DFT results

Task: estimate the DFT-r2SCAN result for B2 Co1 Fe3 [Fmm2, No. 42].
Answer: average volume per atom 9.0 Å³/atom

Q: What does r2SCAN+rVV10 give for cadmium bromide (CdBr2) [P3m1, No. 156]?
A: The average volume per atom is 28.7 Å³/atom.

Task: estimate the r2SCAN+SOC result for As1 Te2 [P-3m1, No. 164].
Answer: average volume per atom 28.1 Å³/atom

Task: estimate the DFT-HSE06 result for Bi1 Ti3 [P6_3/mmc, No. 194].
Answer: average volume per atom 18.3 Å³/atom

Q: What does rVV10 give for chalcopyrite CuBSe2 [I-42d] (+0.5% biaxial strain in the (001) plane)?
A: The average volume per atom is 17.8 Å³/atom.

As measured, PbO2 (P42/mnm) at ambient pressure has a volume of 13.87 Å³/atom (diffraction).
Q: What does DFT-PBEsol give for PbO2 [C2/m] (at 6 GPa)?
A: The average volume per atom is 12.7 Å³/atom.

Task: estimate the LDA+U result for Mg3 Mn1 Se2 Te2 [R3m, No. 160] (remark: not the ground state).
Answer: average volume per atom 28.6 Å³/atom

Task: estimate the PET-OMAD-S (machine-learned potential) result for WRh [Pmma].
Answer: average volume per atom 14.4 Å³/atom

Q: What does PET-MAD-S 1.6 (machine-learned potential) give for Mg3ZnO4 [Cmmm] (+1% biaxial strain in the (001) plane)?
A: The average volume per atom is 9.5 Å³/atom.

Q: What does r2SCAN0 give for As4 Ca3 Ga2 [C2/c, No. 15]?
A: The average volume per atom is 24.1 Å³/atom.

Task: estimate the GFN1-xTB (tight binding) result for As3 Ga2 In1 [P3m1, No. 156].
Answer: average volume per atom 24.5 Å³/atom

Task: estimate the AM05 result for Al6 As1 P2 Sb3 [P3m1, No. 156].
Answer: average volume per atom 25.2 Å³/atom